formula & space group & case & method & volume [Å³ per atom] & lab value \\
\hline
Pd7Ir & #225 & - & r²SCAN+SOC & 14.8 & - \\
Ni2FeTe4 & #12 & - & r²SCAN+rVV10+SOC & 19.7 & - \\
Pd2Pt & #63 & -3% uniaxial strain parallel to [001] & r²SCAN-L & 15.3 & - \\
CaGe4O9 & #5 & - & rigid-ion Morse (force field) & 12.8 & - \\
LiPd7 & #225 & - & hybrid DFT (HSE06) & 14.6 & - \\
CdScLaMg & #216 & +1% uniaxial strain parallel to [100] & DFT (LDA) & 25.2 & - \\
delafossite copper gallium oxide & - & -0.8% uniaxial strain parallel to [0001] & DFT (LDA) & 10.5 & unstrained CuGaO2 (R-3m): volume 11.32 Å³/atom (diffraction) \\
cubic rubidium hexabromotellurate & - & - & PBEsol+D3(BJ) & 30.8 & - \\
Zn5S3SeTe & R3m & - & DFT (PBEsol) & 21.5 & - \\
Zn3YAs3 & #194 & - & DFT (r2SCAN) & 21.3 & - \\
Sn2MoHfS8 & #12 & under biaxial strain of +1.5% in the (010) plane & DFT (r2SCAN) & 23.6 & - \\
HgAg2GeS2Te2 & #5 & - & DFT (PBEsol) & 26.2 & - \\